Simulation summary

Task: estimate the TM result for LiAu₂Al in Fm3̄m (on the lattice of ZrAu2Al).
Answer: theoretical band-gap energy 0.00 eV

Q: What does PBEsol give for ZrPt2Si2 in I4/mmm (on the lattice of ZrNi2Si2)?
A: The average DOS within approximately ±0.2 eV of the Fermi level is 0.532 states/eV per atom, the C11 is 194.7 GPa, the C12 is 580.6 GPa, the C13 is 359.2 GPa, the C33 is 606.3 GPa and the C44 is 98.92 GPa.

Q: What does r²SCAN+SOC give for Rh3Ni3Ru2Al8 in P4/mmm?
A: The atomic volume is 12.7 Å³/atom.

Q: What does r2SCAN give for MgLi₂SiTe₄ in I4̄2m?
A: The energy at which optical absorption first reaches 10 per micrometre is 2.649 eV, the optical reflectance for 589 nm light is 22.88 %, the RI at 589 nm is 2.833, the optical extinction coefficient at a wavelength of 589 nm is 0.042, the RI at 193 nm is 2.064 and the optical extinction coefficient at a wavelength of 193 nm is 2.077.

Task: estimate the HSE06+D3(BJ) result for Mo3S2Te4 in P3m1 (at 4.5 GPa).
Answer: atomic volume 20.0 Å³/atom

Q: What does HSE06+D3 give for AsN₂F₅ in Immm (remark: doubtful: two programs disagree under rev-vdW-DF2)?
A: The average nearest-neighbor distance ⟨dNN⟩ is 1.572 Å, the lattice parameter b is 8.001 Å, the lattice constant c is 8.551 Å and the mean bond length between the As site and its 6 nearest neighbours is 1.760 Å.

Q: What does r2SCAN give for ScBi₂Sb in Cmc2₁?
A: The atomic volume is 27.7 Å³/atom.

Q: What does MS2 give for Mg2TaN3 in C2/c (-0.75% uniaxial strain along [010])?
A: The theoretical minimum direct energy gap is 2.602 eV.

When CClN (Pmmn) at ambient pressure is measured, the volume is 21.63 Å³/atom (diffraction).
Q: What does LDA give for CClN in Pmmn (at 1.5 GPa)?
A: The atomic volume is 15.9 Å³/atom.

Task: estimate the PET-OMAD-S (machine-learned potential) result for Zr4TaC5 in I4/m.
Answer: C44 122.2 GPa, Poisson's ratio (Hill) 0.225, isotropic aggregate VP 7.303 km/s, transverse wave speed cT in a polycrystalline solid 4.350 km/s and Debye temperature derived from elastic moduli 621.4 K

Task: estimate the BEEF-vdW result for PtFe6Ni7 in P4/mmm (remark: doubtful: it includes the strain energy of another functional's geometry).
Answer: ΔEf -0.03 eV per atom

Q: What does rev-vdW-DF2 give for Sr₂TeCl₂ in R3̄m (on the lattice of Sr2TeBr2)?
A: The bulk modulus K is 6 GPa.

Task: estimate the r²SCAN+D3(BJ) result for V3Se2Te4 in P3m1 (spins ferromagnetic).
Answer: net spin moment 0.34 μ_B/atom

Task: estimate the r2SCAN result for ZrNi2In5 in I4/mmm (+1% biaxial strain in the (001) plane).
Answer: theoretical band-gap energy 0.00 eV

Q: What does r2SCAN give for CaPb₂Ti₃O₉ in Cmmm (at 4.5 GPa)?
A: The harmonic average of the effective mass of holes over crystal directions is 0.631 mₑ.

Task: estimate the OFR2 result for Ti₂VCN₂ in I4mm (at 8 GPa).
Answer: average DOS within approximately ±0.4 eV of the Fermi level 0.474 states/eV per atom

Task: estimate the LDA result for Ti₂BiAs in R3̄m.
Answer: average DOS within approximately ±0.2 eV of the Fermi level 0.621 states/eV per atom and mean magnitude of the group velocity on the Fermi surface 2.655 10⁵ m/s

Task: estimate the PBEsol result for YCrFeCoC in Pmmm (-3% biaxial strain in the (001) plane).
Answer: atomic volume 11.5 Å³/atom

In experiments on unstrained Li3VO4 (Pmn21), the optical gap is 3.87 eV (single crystal, UV-visible transmission edge).
Task: estimate the HSE06 result for Li₃VO₄ in P2/c (-3% uniaxial strain along [010], other dimensions held).
Answer: theoretical minimum direct energy gap 3.928 eV, elastic strain energy 5.334 meV per atom and uniaxial stress σ (positive in tension) -6.517 GPa

Task: estimate the r²SCAN+D3(BJ) result for C₆H₉FO₄ in P2₁2₁2₁ (remark: without LO-TO splitting).
Answer: highest phonon wavenumber at q = 0 (without LO–TO splitting) 3462 cm⁻¹

Task: estimate the optB88-vdW result for Cs₄Li₃AgTi₂Te₈ in C2 (+2% biaxial strain in the (001) plane, other dimensions held).
Answer: theoretical band-gap energy 1.40 eV

Q: What does PET-MAD-S 1.6 (machine-learned potential) give for V₃ZnN₂ in P6₃/mmc?
A: The atomic volume is 10.6 Å³/atom.

Task: estimate the LDA result for ordered Sr₀.₂₅Ca₀.₇₅Cu in P3m1 (+2% uniaxial strain along [1-100]).
Answer: average DOS within approximately ±0.2 eV of the Fermi level 0.527 states/eV per atom

Q: What does PBEsol give for Ti3NbC2N2 in R-3m (at 9 GPa)?
A: The theoretical band-gap energy is 0.00 eV.